Calculated properties

Calculations on Co2AlB2 (cobalt aluminum boride) [Cmmm] with r2SCAN yield a maximum phonon frequency ω_max at the Gamma point (no NAC) of 872 cm^-1, a min. optical phonon freq. of 173 cm^-1 and an rms vibrational wavenumber of 417 cm^-1.
With HSE06, we obtain for BaB2C8 [Amm2] a magnetic moment of 0.0 Bohr magnetons per atom.
With HSE06, on the structure from rev-vdW-DF2, we obtain for beta-SnSe an ion-clamped dielectric constant from the HSE06 hybrid functional of 20.71. In the lab, SnSe (Pnma) shows an electronic permittivity of 18 (single crystal, along b, 295 K, far-infrared reflectance).
Calculations on Sc2MgB6 (scandium magnesium boride) [Cmmm] with phonons alone in r2SCAN, at 300 K yield an electron MFP at room temperature (r²SCAN, incl. SOC correction if any) of 19.2 nm and a resistivity due to electron-phonon scattering at room temperature of 9.57 uOhm cm.
Calculations on wurtzite CdO with r2SCAN yield a magnetic moment of 0.0 Bohr magnetons per atom.
With r2SCAN, we obtain for the Ti-W-Re compound TiW5Re4 [R-3m] an intermediate-to-maximum principal plasma frequency ratio of 1, a solar absorptivity of a planar surface of 36 %, a luminous transmittance in daylight (10 nm film) of 23 %, a LSPR quality factor −ε′/ε″ (λ = 633 nm) of 0.00, an optical reflectance for 633 nm light of 50 % and a 633 nm reflectivity contrast between light polarizations of 3 points.
With r2SCAN, we obtain for a (111) slab of Li-Cu-Sn compound Li2CuSn [F-43m] a specific surface energy of 0.7 J m⁻².
Calculations on a (011) slab of HfSnO4 (hafnium tin oxide) [P2_12_12] with r2SCAN yield a specific surface energy of 1.6 J m⁻².
With HSE06, we obtain for AlCaSr2O4F [Fmmm] a theoretical minimum direct band gap of 6.49 eV.
With r2SCAN, we obtain for a (10-10) slab of Rb2W3O12Se [P6_3] a specific surface energy of 0.5 J m⁻².
With r2SCAN, we obtain for IrPTe [Pbca] (temperature: 300) a lattice thermal conductivity along the most conductive direction at room temperature (BTE, r2SCAN) of 29.77 W/m-K, a r2SCAN-BTE orientationally averaged lattice thermal conductivity at room temperature in the isotopically pure limit of 26.61 W/m-K, a τ_4ph⁻¹/τ_tot⁻¹ for heat-carrying modes (r2SCAN-BTE, T = 300 K) of 4.8 %, a phonon mean free path at 50% cumulative lattice thermal conductivity at room temperature (BTE, r2SCAN) of 119.5 nm, a lattice thermal conductivity along the a axis at room temperature from the Boltzmann transport equation with r2SCAN of 27.48 W/m-K and a r2SCAN lattice thermal conductivity κL in the b direction at room temperature from the phonon Boltzmann equation of 29.77 W/m-K.
Calculations on Mn3Si (manganese silicide) [I4/mmm] with phonons alone in PBEsol, with the spins held in order, at 300 K yield a resistivity due to electron-phonon scattering at room temperature of 29.04 uOhm cm and an electronic mean free path ℓ (300 K, phonon scattering only) of 5.8 nm. In the lab, Mn3Si (Fm-3m) shows a resistivity of 160 μΩ cm (293 K).
With Boltzmann equation in r2SCAN+U, we obtain for CuBe4CoO6 (copper beryllium cobalt oxide) [R-3m] a proportion of κ_lat due to intermode phonon tunnelling at room temperature (Boltzmann transport, r²SCAN+U) of 0.18 %, a lattice thermal conductivity anisotropy κ_max/κ_min at room temperature (r2SCAN+U, BTE) of 4.48, a κ_lat along the lowest-conductivity axis (T = 300 K, BTE, r²SCAN+U) of 37.36 W/m-K, a mean relative phonon linewidth at room temperature (BTE, r2SCAN+U) of 0.25 % and an average lattice thermal conductivity at room temperature (r2SCAN+U) of 124.1 W/m-K.
Calculations on ZnGa5O8 (zinc gallium oxide) [F-43m] with r2SCAN yield a lowest plasma energy Ep over electric-field directions of 2.99 eV, an intermediate-to-maximum principal plasma frequency ratio of 1, a solar absorptivity of a planar surface of 72 %, a luminous transmittance in daylight (10 nm film) of 94 %, a LSPR quality factor −ε′/ε″ (λ = 633 nm) of 0.00 and an optical reflectance for 633 nm light of 12 %.
With r2SCAN+DMFT at 600 K with a fixed double counting, we obtain for Fe3Mg2GeSi2N8 [P-4] (double counting: fixed, bands: r2scan, kelvin: 600) a relative change in ρ at one-tenth of the assumed scattering rate of 41 % and an electronic thermal conductivity κe in the paramagnetic state at 600 K from DMFT of 0.6 W/m-K.
Calculations on MgNbB4 (magnesium niobium boride) [P6/mmm] with PBEsol yield an ω_log of 45.0 meV, an intrinsic London penetration depth of 44 nm, a ξ_clean of 161 nm, a Fermi-surface variation of the superconducting energy gap Δ of 40 % and a λ × mean-squared phonon energy of 1688 meV².
With r2SCAN+rVV10, we obtain for NaIn2Se2 (sodium indium selenide) [R-3m] a magnetic moment of 0.0 Bohr magnetons per atom.
Calculations on YMgHf2N4 (yttrium magnesium hafnium nitride) [Imma] with r2SCAN yield a density of 9.01 g/cm3, an energy relative to competing phases of 37 meV atom⁻¹ and a DOS at EF of 0.15 per eV per atom.
With r2SCAN, we obtain for Dy2NiCu3Si4 (dysprosium nickel copper silicide) [P-4m2] (remark: 4f moments left out) a magnetic moment of 0.0 Bohr magnetons per atom.
Calculations on MnGe2O6 [Pnnm] (temperature: 300, grain: 20) with r2SCAN yield a τ_4ph⁻¹/τ_tot⁻¹ for heat-carrying modes (r2SCAN-BTE, T = 300 K) of 2.8 % and a phonon mean free path at 50% cumulative lattice thermal conductivity at room temperature (BTE, r2SCAN) of 81.1 nm.
Calculations on Bi7Ga2O11 [Aem2] (wavelength: 555, thickness: 200) with r2SCAN yield a lowest plasma energy Ep over electric-field directions of 0.02 eV, an intermediate-to-maximum principal plasma frequency ratio of 1, an optical transmission window width above the lowest-energy plasmon of 0.09 eV, an optical reflectance for 555 nm light of 23 %, a LSPR quality factor −ε′/ε″ (λ = 555 nm) of 0.00 and a CIE 1976 lightness (L*) of 55.
Calculations on a (10-1) slab of AlLiSiTe4 [Pm] with r2SCAN+rVV10 (remark: may be polar) yield a specific surface energy of 0.4 J m⁻².
Calculations on Ti4B2C2O [P-3m1] with phonons alone in r2SCAN, at 300 K yield an electron mean free path λ at room temperature (r2SCAN) of 14.8 nm.
With Boltzmann transport at a constant relaxation time (r2SCAN's bands fitted to HSE06's, with spin-orbit coupling), we obtain for CuAgB2Se4 [P222_1] (temperature: 900, bands: hse06, doping: 19) a thermopower at 900 K for 10¹⁹ cm⁻³ hole doping within the constant scattering time approximation of 508 μV K⁻¹, a transport effective mass at a hole density of 10¹⁹ cm⁻³ and 900 K of 1.03 m_e, a Fermi surface complexity factor at a hole concentration of 10¹⁹ cm⁻³ and 900 K of 2.2, a power factor S²σ at optimal hole doping at 900 K for a relaxation time of 10 fs of 53.6 μW/(cm K²), a best-axis power factor S²σ at optimal hole doping at 900 K for a relaxation time of 10 fs of 68.8 μW/(cm K²) and a p-type PF_best/PF_worst at 900 K and the optimal doping for the best axis of 2.2.
With optB86b-vdW, we obtain for In3Te4 (indium telluride) [R-3m] a magnetic moment of 0.0 Bohr magnetons per atom.
With r2SCAN+rVV10, we obtain for a (101) slab of HgAl2Te4 (mercury aluminum telluride) [Pc] a specific surface energy of 0.5 J m⁻².
Calculations on a (10-11) slab of Ru-Pt compound RuPt [P-6m2] with PBEsol yield a specific surface energy of 2.4 J m⁻².
Calculations on Sc2Zn4AgNaO8 [P6_3/mmc] with r2SCAN yield a compression modulus of 134 GPa.
With r2SCAN, we obtain for the Zr-Ir-In compound ZrIrIn [P-62m] an atomic volume of 19 Å3/atom.
Calculations on MgCdZnAs2 [I41/acd] with r2SCAN yield a G-modulus of 26 GPa and an elastic modulus of 67 GPa.
Calculations on CrTaO4 (chromium tantalum oxide) [P4_2/n] with r2SCAN+U (remark: the magnetic order is undecided) yield a largest local moment of 2.45 Bohr magnetons, a magnetic polarization J of 0.43 T and an energy gain of the FM state over the most stable alternative spin configuration of -1 meV per magnetic atom.
Calculations on SnGeS2 [P2_1/m] with r2SCAN+rVV10 yield a density of 4.66 g/cm3, an energy relative to competing phases of 20 meV atom⁻¹ and a cohesion energy of 3.81 eV atom⁻¹.